Calculated properties

Q: What does r2SCAN+U give for α-VO(SO4) (P4/n)?
A: The volume is 11.3 Å³/atom.
Experimentally, VO(SO4) (P4/n) has a volume of 11.48 Å³/atom (diffraction).

Q: What does r²SCAN give for Li6Mg2CdSi3Te12 (1 0 0) (No. 82)?
A: The ionization energy is 5.62 eV.

Q: What does HSE06 give for MoSiP4 (No. 160)?
A: The complexity factor of the holes in HSE06 is 6.8, the hole mass in HSE06, in the lightest direction is 0.47 mₑ, the hole mass in HSE06, in the heaviest direction is 0.84 mₑ, the least vertical distance from the holes' band to the next, near its edge, in HSE06 is 0.69 eV, the assured complexity factor of the holes in HSE06 is 3.1 and the assured density-of-states mass of the holes in HSE06 is 1.25 mₑ.

Q: What does HSE06 give for AgZn2AlO4 (No. 121)?
A: The formation energy is -1.71 eV/atom.

Task: estimate the r2SCAN+U result for Mn4B6O13 (3 2 1) (No. 217) (remark: may be polar).
Answer: surface energy 1.29 J/m2

Q: What does PBEsol give for Sc7Ti4N12 (No. 2)?
A: The bulk modulus is 212 GPa.

Task: estimate the HSE06 result for Gd2W2MoO12 (P212121) (remark: without LO-TO splitting).
Answer: highest zone-center phonon frequency 1028 cm-1

Q: What does HSE06 give for CuPtO2 (Pmna) (temperature: 300)?
A: The share of the heat-carrying phonons' scattering that is by four-phonon collisions at 300 K by the Boltzmann equation in HSE06 is 10.3 % and the free path beyond which half of the heat is carried at 300 K by the Boltzmann equation in HSE06 is 242.2 nm.

Task: estimate the r²SCAN result for Na5NiO4 (No. 61).
Answer: largest atomic moment 1.81 μB, magnetisation 0.00 T and lead of parallel spins over the best other order -6 meV per magnetic atom

Task: estimate the PBEsol result for Li2Pd2H3 (No. 65).
Answer: logarithmic mean energy of the phonons that couple 45.1 meV, London penetration depth without defects 42 nm, coherence length without defects 535 nm, spread of the superconducting gap over the Fermi surface 151 % and product of λ and the phonons' mean square energy 2373 meV²

Q: What does r²SCAN give for MgZnSb4 (No. 22)?
A: The volume is 29.4 Å³/atom.

Q: What does PBEsol give for BiSc2O2 (I4/mmm)?
A: The resistivity at 300 K of a square wire 8 nm wide is 27.6 μΩ cm.